Calculated properties

beta-bismuth(III) oxide by r²SCAN+rVV10 → bulk modulus B 42 GPa [lab value: bulk modulus 38 GPa (powder, synchrotron X-ray diffraction in a diamond anvil cell)]
orthorhombic La3Al2Sn2 [Immm] by r²SCAN+rVV10 → bulk modulus B 62 GPa
MgTi3Co4 [Im-3m] by DFT (r2SCAN) → bulk modulus B 143 GPa
hexagonal HfCoGa [P-62m] by DFT (r2SCAN) → bulk modulus B 156 GPa
tetragonal BaAg2O2 [I4_1/amd] by DFT (r2SCAN) → bulk modulus B 67 GPa
monoclinic Pr6Ni2N [C2/m] by DFT (r2SCAN) → bulk modulus B 44 GPa
ZrSi2-type hafnium digermanide by DFT (r2SCAN) → bulk modulus B 121 GPa
cubic Ba4InBi4 [P-43n] by DFT (r2SCAN) → bulk modulus B 28 GPa
MgFeBr4 [P-1] by r²SCAN+U → bulk modulus B 15 GPa
triclinic GaS2 [P-1] by DFT (r2SCAN) → bulk modulus B 18 GPa
monoclinic Cu2HgSnTe3S [Cm] by r²SCAN+rVV10 → bulk modulus B 56 GPa
monoclinic Ca2Fe7O11 [C2/m] by r²SCAN+U → bulk modulus B 167 GPa
monoclinic Ta6Nb3Te2S3 [P2_1/m] by r²SCAN+rVV10 → bulk modulus B 114 GPa
rhombohedral GaZr4Se8 [R-3m] by r²SCAN+rVV10 → bulk modulus B 29 GPa
AgScSeS [R3m] by DFT (r2SCAN) → bulk modulus B 69 GPa
Ca5Sb2Te2 [C2/m] by DFT (r2SCAN) → bulk modulus B 29 GPa
tetragonal Zr3AlC [P4/mbm] by DFT (r2SCAN) → bulk modulus B 142 GPa
K2Ce2Se5 [Cmce] by r²SCAN+rVV10 → bulk modulus B 39 GPa
orthorhombic Ga2Sn2S5 [Pna2_1] by DFT (r2SCAN) → bulk modulus B 27 GPa
Zr2CuSi4 [Cmcm] by DFT (r2SCAN) → bulk modulus B 135 GPa
monoclinic YCu2O4 [C2/c] by r²SCAN+U → bulk modulus B 173 GPa
orthorhombic Al3BN4 [Pmn2_1] by DFT (r2SCAN) → bulk modulus B 241 GPa
monoclinic La2Ru2Si2C [C2/m] by DFT (PBEsol) → bulk modulus B 102 GPa
orthorhombic Na3Ag [Pmmn] by DFT (r2SCAN) → bulk modulus B 15 GPa